Calculated properties

| formula | symmetry | case | experiment | theory | E_vac − EF [eV] |
|---|---|---|---|---|---|
| Zr5Si4(110) slab | #92 | - | - | r2SCAN | 3.35 |
| Pt2B(100) slab | #136 | - | - | r2SCAN | 5.12 |
| Fe5CoB2(116) slab | #119 | - | - | r2SCAN | 4.54 |
| TaOsSb3(111) slab | #116 | - | - | r2SCAN | 4.48 |
| Zr4S5(201) slab | #12 | - | - | r2SCAN | 3.63 |
| RuOs3(20-21) slab | #194 | - | - | r2SCAN | 5.22 |
| SrIrO3(011) slab | #63 | - | SrIrO3 (orthorhombic perovskite, Pnma): work function 5.3 eV (film, XPS secondary electron cut-off) | r2SCAN | 4.51 |
| Ta3C2N(10-10) slab | #194 | - | - | r2SCAN | 3.99 |
| CoGa4 | R-3m | (11-26) surface, no spin | - | r2SCAN | 4.44 |
| Sc2ReAl(311) slab | #225 | - | - | r2SCAN | 3.67 |
| HoPt7Ge2(114) slab | #139 | - | - | r2SCAN | 4.81 |
| ZnIn(10-10) slab | #194 | - | - | r²SCAN+rVV10 | 4.13 |
| RbNb3Se3(100) slab | #11 | - | - | r2SCAN | 3.21 |
| RaAu | Pnma | (001) surface | - | r2SCAN | 2.28 |
| Co3RhSn3Ge3Te6 | R-3 | (10-11) surface, no spin | - | r2SCAN | 4.59 |
| Nb2Tc2C3(201) slab | #12 | - | - | PBEsol | 4.43 |